Simulation summary

r2SCAN+rVV10 gives Tl$_{3}$AsS$_{3}$ (space group P2$_{1}$3, #198) a volume of 27 Å³/atom. In experiments on Tl3AsS3 (R3m), the volume is 26.41 Å³/atom (diffraction).
r²SCAN predicts that Zn8TeSe7 (space group F-43m) has a net moment of 0.0 μB/atom.
HSE predicts that InSiSe$_{3}$ (space group P-31m, #162) has a theoretical band gap of 1.6 eV.
r2SCAN+rVV10 gives Nb$_{2}$MoC$_{2}$Cl$_{2}$ (space group R-3m, #166) a volume of 15 Å³/atom.
r2SCAN+rVV10 predicts that Sr$_{11}$Bi$_{4}$Sb$_{6}$ (space group I4/mmm, #139) has a largest atomic moment of 0.16 μB, a magnetisation of 0.00 T, a size of the spin polarisation at Fermi level of 0.00 % and a lead of parallel spins over the best other order of -4 meV per magnetic atom.
HSE gives SnMoO$_{4}$ (space group P2$_{1}$3, #198) a theoretical least direct gap of 3.96 eV.
isotropic Eliashberg theory in r2SCAN gives V$_{4}$SiC$_{2}$ (space group Cmcm, #63) a superconducting temperature by isotropic Eliashberg theory of 0.3 K.
r²SCAN gives Al$_{2}$TaO$_{4}$N (space group Pnma, #62) a volume of 11 Å³/atom.
r2SCAN+D4 predicts that CdI2-type SiS2 (space group P-3m1) (temperature: 300) has a lattice thermal conductivity along c at 300 K by the Boltzmann equation in r2SCAN of 2.86 W/(m K).
r2SCAN+rVV10 predicts that YThSbAs (space group R3m) has a net moment of 0.0 μB/atom.
r²SCAN gives W$_{4}$Ni$_{4}$BeB$_{3}$ (space group Pm, #6) a density of 13.47 g/cm³, an energy above competing phases of 40 meV/atom, a cohesive energy of 6.40 eV/atom and a states at Fermi level of 0.45 per eV per atom.
strained cells' levels (r2SCAN, without spin-orbit coupling) predicts that Cu2HgTiSe4 (space group P-42m) (temperature: 600, bands: hse06, carriers: holes, doping: 19) has a holes' deformation potential of 1.0 eV.